Simulation summary

formula	symmetry	case	functional	remark	result	observed
WNb2	P-3m1, no. 164	biaxially strained by +1% in the (0001) plane, cell otherwise fixed	DFT (PBEsol)	-	average DOS within approximately ±0.2 eV of the Fermi level 0.918 states/eV per atom; energy relative to the unstrained structure 5.134 meV atom⁻¹; mean in-plane normal stress in the tension-positive convention 4.600 GPa	-
Ti4MoN5	C2/m, no. 12	-2% equibiaxial strain in (001)	DFT-LDA	-	average DOS within approximately ±0.2 eV of the Fermi level 0.363 states/eV per atom	-
TaNbRu2	P4/mmm, no. 123	-	DFT (PBE)	-	average DOS within approximately ±0.2 eV of the Fermi level 0.871 states/eV per atom; average band velocity magnitude at EF 3.973 10⁵ m/s	-
Ti	Im-3m	-	DFT (PBE)	-	average DOS within approximately ±0.2 eV of the Fermi level 2.319 states/eV per atom; average band velocity magnitude at EF 2.970 10⁵ m/s	-
InTe2	P-3m1, no. 164	-2% equibiaxial strain in (001)	DFT (PBEsol)	-	average DOS within approximately ±0.2 eV of the Fermi level 0.598 states/eV per atom	-
Si4Ge3C	P-43m, no. 215	-	DFT (PBE)	-	average DOS within approximately ±0.2 eV of the Fermi level 0.057 states/eV per atom	-
SnSi4C	P3m1, no. 156	+0.8% equibiaxial strain in (0001)	DFT (PBEsol)	doubtful	average DOS within approximately ±0.2 eV of the Fermi level 0.249 states/eV per atom	-
lanthanum nickel borocarbide (LaNi2B2C)	I4/mmm, no. 139	-	rSCAN	-	average DOS within approximately ±0.2 eV of the Fermi level 0.353 states/eV per atom	-
Ni2GaBi	Pmn2_1, no. 31	-	revPBE	-	average DOS within approximately ±0.2 eV of the Fermi level 0.605 states/eV per atom	-
Co2Ni2GeSi3	Pm, no. 6	-0.5% equibiaxial strain in (001)	DFT (PBE)	-	average DOS within approximately ±0.2 eV of the Fermi level 0.384 states/eV per atom; energy relative to the unstrained structure 0.631 meV atom⁻¹; mean in-plane normal stress in the tension-positive convention -1.505 GPa	-
Au2PbPSb	Amm2	-	DFT (PBEsol)	-	average DOS within approximately ±0.2 eV of the Fermi level 0.364 states/eV per atom	-
MnSnSe3	R3, no. 146	uniaxial [0001] strain of +1%	DFT (PBE)	-	average DOS within approximately ±0.2 eV of the Fermi level 0.413 states/eV per atom; spin polarisation near the Fermi level 10.58 %; highest spin magnetic moment among all atomic sites 4.020 μB; energy relative to the unstrained structure 0.254 meV atom⁻¹; axial stress under uniaxial loading (tensile positive) 0.380 GPa	-
NiFe	P2/m, no. 10	-	DFT (PBEsol)	-	average DOS within approximately ±0.2 eV of the Fermi level 0.826 states/eV per atom; spin polarisation near the Fermi level -52.65 %; highest spin magnetic moment among all atomic sites 2.568 μB	NiFe (alloy, Fm-3m): ordered moment = 2.6 μB (for Fe, neutron diffuse scattering)
Mg3Sb2As2P2	Cmm2	+1% uniaxial strain along [010], other dimensions held	DFT (PBEsol)	-	average DOS within approximately ±0.2 eV of the Fermi level 0.249 states/eV per atom; energy relative to the unstrained structure 0.430 meV atom⁻¹; axial stress under uniaxial loading (tensile positive) 0.623 GPa	-
ZrCuHg2	F-43m, no. 216	+3% equibiaxial strain in (001)	DFT (PBEsol)	-	average DOS within approximately ±0.2 eV of the Fermi level 0.412 states/eV per atom; average band velocity magnitude at EF 5.484 10⁵ m/s; energy relative to the unstrained structure 6.201 meV atom⁻¹	-
Ga4NAs3	R3m, no. 160	-	DFT-LDA	-	average DOS within approximately ±0.2 eV of the Fermi level 0.087 states/eV per atom	-